Simulation summary

alpha-magnesium chloride (R-3m, no. 166), sheet, 1 monolayer; PBE+D3(BJ); theoretical direct band gap: 6.071 eV [experimental value: bulk MgCl2 (R-3m): band gap = 9.2 eV]
In (indium), (0001) film, approx. thickness 14 Å, Al instead of the outermost In; DFT (LDA); density of states within about 0.2 eV of the Fermi energy: 0.429 states/eV per atom
Zn2SSe (P3m1), neutral S vacancy (site 3 of 3), 36-atom cell, from the pure elements; DFT (LDA) (remark: doubtful: it includes the strain energy of another functional's geometry); ΔE_f: 4.5 eV
In2GaS4 (P3m1, no. 156), neutral vacant In site (4-fold site), 28-atom cell, chemical potentials of the pure elements; r²SCAN+rVV10 (remark: doubtful: it includes the strain energy of another functional's geometry); ΔE_f: -1.2 eV
beta-potassium bismuth sulfide(11-20) slab, thickness t = 8.2 Å; DFT-PBEsol; theoretical energy band gap: 2.0 eV [experimental value: bulk KBiS2 (R-3m): band gap = 1.55 eV (powder, diffuse reflectance)]
Li2O (Fm-3m), (111) surface, 8.0 Å film; HSE06@PBE; theoretical direct band gap: 4.298 eV
Sb8TeSe4S7 (Pm, no. 6); r²SCAN+rVV10; m_e*: 0.33 m₀
rock-salt scandium nitride; DFT (r2SCAN) (remark: doubtful: it includes the strain energy of another functional's geometry); formation energy: -2.2 eV/atom [experimental value: formation enthalpy = -75 kcal/mol (298 K)]
ScS (scandium monosulfide), (110) film, approx. thickness 11 Å, Lu instead of the outermost Sc; DFT-PBEsol; density of states within about 0.2 eV of the Fermi energy: 0.523 states/eV per atom
MnP-type platinum silicide; PET-OMAD-S (machine-learned potential); formation energy: -0.7 eV/atom [experimental value: formation enthalpy = -120 kJ/mol, or -0.62 eV/atom (298.15 K)]
Ga2NAs (R3m), (11-20) surface, 5.4 Å film; PBE+D3(BJ); work function φ: 4.4 eV
Zn2Cd2S3Se (Amm2, no. 38); DFT-PBE; largest normal-mode wavenumber at the simulation cell's Brillouin-zone center: 289.4 cm-1; Zn4S3Se–Cd4S3Se mixing energy (Amm2 endmembers as reference): 15.25 meV/atom
TaW3S6Te2 (P3m1, no. 156); DFT-PBE (remark: doubtful); density of states within about 0.4 eV of the Fermi energy: 0.245 states/eV per atom
Heusler MnCo2Si(110) slab, thickness t = 7.9 Å; r²SCAN+rVV10 (remark: doubtful: it includes the strain energy of another functional's geometry); surface energy γ: 2.8 J m-2
GaAl2P2N(100) slab (Imm2, no. 44), thickness t = 7.2 Å; DFT (LDA); electron affinity: 4.8 eV
YScInN3 (Imm2, no. 44); PET-MAD-S 1.6 (machine-learned potential); arithmetic mean of the Voigt and Reuss shear moduli: 107.2 GPa; Young's modulus (Voigt–Reuss–Hill average): 268.8 GPa; Poisson's ratio (Voigt–Reuss–Hill average): 0.254; longitudinal wave velocity of the polycrystalline aggregate: 7.216 km/s; transverse sound velocity v_t of the polycrystalline aggregate: 4.145 km/s; Θ_D (elastic): 584.5 K